DFT results

Experimentally, unstrained Cd4HgTe5 (alloy, F-43m) has a band gap of 1.05 eV (300 K, optical transmission). At the r²SCAN+rVV10 level, Cd₄HgTe₅ in R3m, no. 160 (biaxially strained by +1.6% in the (0001) plane) shows a computed electronic band gap of 0.53 eV.
In the lab, Mg0.25Zn0.75O (alloy, wurtzite, P63mc) shows a band gap of 3.8 eV (film, 300 K, optical absorption). According to HSE06@PBE, MgZn₃O₄ in P3m1, no. 156 (biaxially strained by +1% in the (0001) plane) has a computed electronic band gap of 2.99 eV.